Calculated properties

HgBeS2 (R3m, No. 160) (+1.2% strain applied along the [0001] axis) was studied in DFT-PBEsol, where its orientationally averaged effective hole mass (harmonic average) equals 0.302 m₀, its Hill-averaged shear modulus G_H equals 29.75 GPa, its modulus of elasticity (Hill average) equals 78.00 GPa, its single-crystal elastic constant C11 equals 95.27 GPa and its single-crystal elastic constant C12 equals 41.34 GPa.
Within DFT (LDA), AlPO4 (I-4, No. 82) (under 8 GPa pressure) (remark: doubtful: it relaxed to a cell whose proportions differ from the given one's by over 8%) is found to have a mean atomic volume of 10.4 Å3/atom. In the lab, AlPO4 (P3121) at ambient pressure shows a volume of 12.89 Å³/atom (diffraction).
zinc blende SiGe was studied in DFT-PBE, where its mean atomic volume equals 22.1 Å3/atom.
Ga2CS (P6_3/mmc, No. 194) was studied in DFT-PBEsol, where its E_form equals 0.25 eV/atom.
Within DFT-PBE, Cd4TeS3 (P-43m, No. 215) is found to have an alloy formation enthalpy from the F-43m parent compounds CdTe and CdS of 31.22 meV/atom.
Mo2WNb (Fm-3m, No. 225) was studied in DFT (r2SCAN) (remark: without LO-TO splitting), where its top zone-centre optical mode equals 251 1/cm.
Within DFT-PBEsol, zinc-blende ZnSe (F-43m) (-1% biaxial strain in the (111) plane) is found to have a polycrystalline transverse sound velocity of 2.296 km/s and a Debye temperature from elastic wave velocities of 273.1 K. Experiment gives unstrained ZnSe (F-43m) a transverse speed of sound of 2.46 km/s and a Debye temperature of 276 K.
InScN2 (R3m, No. 160) (+2.25% strain applied along the [11-20] axis) was studied in DFT-PBE, where its ΔE vs. the undeformed cell equals 3.113 meV/atom and its uniaxial stress (tension positive) equals 2.914 GPa.
Within DFT (LDA), LiNbO2 (P63/mmc) (-1.5% biaxial strain in the (0001) plane) is found to have a calculated energy band gap of 1.78 eV.
Within DFT (LDA), Hf3NbC4 (Pm-3m) (remark: doubtful) is found to have an alloy formation enthalpy from the Fm-3m parent compounds HfC and NbC of -8.935 meV/atom.
rock salt LiH was studied in DFT (LDA), where its Hill-averaged shear modulus G_H equals 48.82 GPa, its modulus of elasticity (Hill average) equals 104.6 GPa, its single-crystal elastic constant C11 equals 101.2 GPa, its single-crystal elastic constant C12 equals 10.43 GPa, its single-crystal elastic constant C44 equals 51.27 GPa and its Voigt-Reuss-Hill Poisson ratio ν_VRH equals 0.071. When LiH (Fm-3m) is measured, the shear modulus is 35 GPa (polycrystal, 298 K, 7Li isotope, ultrasound), the Young's modulus is 79.3 GPa (polycrystal, 298 K, 7Li isotope, Voigt average of single-crystal constants, ultrasound), the C11 is 66.33 GPa (single crystal, 298 K, natural Li isotopes, adiabatic), the C12 is 14.8 GPa (NaCl type, single crystal, 298 K, 7Li isotope, ultrasonic), the C44 is 46.37 GPa (single crystal, 298 K, 7Li isotope, adiabatic) and the Poisson's ratio is 0.106 (isotropic average of measured elastic constants).
Within DFT (r2SCAN), AlB2-type LuB2 is found to have an electrical resistivity at 300 K of 10.2 μΩ-cm.